Calculated properties

We ran DFT-r2SCAN on V2Ni9As (P4/mmm) and found that its absorption cross section per unit volume of a small sphere in water from 400 to 700 nm is 9.7 μm²/μm³ and its absorption cross section per unit volume of a small sphere in water from 700 to 1350 nm is 2.7 μm²/μm³.

We ran DFT-r2SCAN on Cu₉O₂(SeO₃)₄Cl₆ (C2/m, No. 12) and found that its magnetization M is 0.0 μ_B/atom.

When LaMg₃ (P6₃/mmc, No. 194) is calculated with DFT-r2SCAN, the lanthanum electric field gradient (V_zz) is 5.11 ×10²¹ V/m², the asymmetry parameter η of the La EFG tensor is 0.00, the size of the La NMR quadrupolar coupling C_Q is 25.4 MHz, the position of the highest-frequency peak in the lanthanum NQR spectrum is 5.45 MHz, the magnesium electric field gradient (V_zz) is 0.75 ×10²¹ V/m² and the asymmetry parameter η of the Mg EFG tensor is 0.95.

We ran r²SCAN+rVV10 on C₁₈H₁₆N₂S₂ (P1̄, No. 2) and found that its shortest C–H bond length is 1.08 Å, its shortest C–N bond length is 1.33 Å, its smallest nitrogen–nitrogen separation d_min is 1.33 Å, its smallest carbon–carbon separation d_min is 1.38 Å and its shortest C–S bond length is 1.76 Å.

When C₁₈H₁₈Cl₂F₄N₂Pd (P1̄, No. 2) is calculated with r²SCAN+rVV10, the average volume per atom is 10 A^3/atom. Experimentally, C18H18Cl2F4N2Pd (P-1) has a volume of 11.18 Å³/atom (291 K, diffraction).

When HfZrCuIn (P4mm) is calculated with DFT-r2SCAN, the N_5d(E_F) of Hf in states/(eV·Hf atom) is 1.02, the N_4d(E_F) of Zr in states/(eV·Zr atom) is 0.98, the N_3d(E_F) of Cu in states/(eV·Cu atom) is 0.11, the N_5s(E_F) of In in states/(eV·In atom) is 0.009 and the N_5p(E_F) of In in states/(eV·In atom) is 0.14.

When Pb₂InGaS₅ (Cmc2₁, No. 36) is calculated with DFT-r2SCAN, the Ga 4s electron count per atom (filled states) is 1.0, the normalized first moment of the occupied Ga 4s projected density of states about the VBM is -7.61 eV, the Ga 4p electron count per atom (filled states) is 1.7, the S 3p electron count per atom (filled states) is 4.7 and the normalized first moment of the occupied S 3p projected density of states about the VBM is -2.35 eV.

We ran DFT-HSE06 on Pr₅Si₃N₉ (Cmce, No. 64) (remark: 4f levels left out) and found that its calculated minimum vertical gap between the valence and conduction bands is 2.69 eV.

We ran DFT-r2SCAN on CsAcGeO₄ (P2₁/m, No. 11) and found that its calculated band gap is 4.3 eV.

We ran r²SCAN+U+rVV10 on RbK₂TiBr₆ (P1, No. 1) and found that its energy separation between the spin-up and spin-down valence band maxima is 1.11 eV and its energy separation between the spin-up and spin-down conduction band minima is 0.67 eV.

When Fe₂Pd₃Pt₂ (C2/m, No. 12) is calculated with DFT-r2SCAN, the bare plasma frequency ω_pl is 4.30 eV, the rms electron group velocity at E_F is 4.26 ×10⁵ m/s, the resistivity–mean free path product (ρλ) is 15.1 ×10⁻¹⁶ Ω m², the lowest plasma frequency ω_p is 4.06 eV, the maximum Drude plasma frequency is 4.69 eV and the ρ × λ (best axis) is 13.1 ×10⁻¹⁶ Ω m².

When C₁₄H₈Mn₂MoN₁₂ (P1̄, No. 2) is calculated with r²SCAN+rVV10 shifted to the HSE06 gap, the threshold energy for direct absorption of 1 per micrometer is 3.50 eV, the calculated absorption edge offset above E_g is 0.14 eV, the threshold energy for direct absorption of 10 per micrometer is 4.54 eV, the coefficient of direct absorption for 589 nm light is 0.00 per μm and the ideal solar cell efficiency for a 0.5 μm thick absorber with direct absorption only is 1.0 %.